With r2SCAN meta-GGA, we obtain for U2HfO6 (#11) a volume of 12.8 Å³/atom.
With r2SCAN+rVV10, we obtain for orthorhombic CaCl2 (#58) a volume of 27.4 Å³/atom. When it is measured, the volume is 28.09 Å³/atom (diffraction).
With r2SCAN+rVV10, we obtain for Co3V2O8 (R-3m) a volume of 10.7 Å³/atom. Measurements on Co3V2O8 (Cmce) find a volume of 11.07 Å³/atom (diffraction).
Calculations on KSb2O3Br (R3m) with r2SCAN+rVV10 yield a volume of 23.1 Å³/atom.